DFT results

titanium(II) hydride, thin (101)-oriented layer, about 8 Å thick, with Cl for the outermost H
functional: PBE
vertical distance between the top and bottom atoms: 8.559 angstrom
distance from a substituted site to the nearest host atom in the film: 2.424 angstrom

Cs3Mg3BrCl8 (Cm, No. 8)
functional: PBEsol
mean atomic volume: 27.3 Å3/atom

PbSiGe2 (Cm, No. 8)
functional: LDA
DOS near E_F (about ±0.2 eV): 0.087 states/eV per atom

titanium monosulphide, thin (10-10)-oriented layer, about 8 Å thick, with Te for the outermost S
functional: RPBE
net magnetization: 0.29 Bohr magnetons per atom

Mo4SSeTe6 (Pm, No. 6), nanosheet, 1 layer
functional: PBE+D3(BJ)
⟨d_NN⟩: 2.624 angstrom
vertical distance between the top and bottom atoms: 10.35 angstrom
unit-cell edge length a: 3.377 angstrom
cell parameter along the b axis: 6.192 angstrom

marcasite-type RuAs2 (Pnnm), (010) surface, 6.2 Å film
functional: PBEsol
remark: doubtful: the k-mesh, or the interpolation on it, may be too coarse
electron work function: 4.92 eV

carbon, substitutional fluorine atom in a sheet, 1 in 32
functional: PBE
remark: doubtful
net spin magnetic moment per cell: 0.333 Bohr magnetons
max. atomic spin moment m_s: 0.039 Bohr magnetons

Nb5Te4 (I4/m, No. 87)
functional: r²SCAN+rVV10
DOS near E_F (about ±0.4 eV): 0.554 states/eV per atom

LuGaAl2O6 (R3, No. 146)
functional: mBJ
CBM effective mass: 0.44 m0

spinel nickel cobalt sulphide
functional: r2SCAN
density ρ: 5.042 g cm⁻³
⟨d_NN⟩: 2.182 angstrom
unit-cell edge length a: 9.295 angstrom
mean bond length at the Ni site for 4-fold coordination: 2.157 angstrom
experimental value: a = 9.387 Å (X-ray powder diffraction)

gallium monosulfide, neutral sulfur antisite on the gallium site in a sheet, 36-atom cell
functional: HSE06@PBE
remark: doubtful
electron affinity (EA): 5.57 eV

(010) monoclinic lanthanum orthoniobate surface, 11.4 Å film
functional: PBE
ionization potential: 6.56 eV

AlGa2B3P6 (Cm, No. 8)
functional: r2SCAN
remark: doubtful: it includes the strain energy of another functional's geometry
energy relative to the composition-weighted average of GaBP2 and AlBP2 in their R3m forms: -0.105 meV/atom

Ga2O3 (R-3)
functional: PBE
unit-cell edge length a: 5.093 angstrom
unit-cell parameter c: 14.09 angstrom
density ρ: 5.899 g cm⁻³
⟨d_NN⟩: 1.938 angstrom
shortest nearest-neighbor distance: 1.917 angstrom
experimental value: Ga2O3 (alpha, R-3c): density = 6.44 g/cm³

SnSi6C7 (R3m, No. 160), boron-for-carbon substitution (site 2 of 7), 4.76% B
functional: mBJ
remark: doubtful
net spin magnetic moment per cell: 0.120 Bohr magnetons
max. atomic spin moment m_s: 0.028 Bohr magnetons

(010) In3PAs2 surface (Imm2, No. 44), 6.4 Å film
functional: PW91
remark: doubtful: it includes the strain energy of another functional's geometry
surface energy: 0.53 J/m2